Calculated properties

PBE+D4 gives AlAs a mean atomic volume of 22.8 Å³ per atom. In the lab, it shows a volume of 22.67 Å³/atom (diffraction).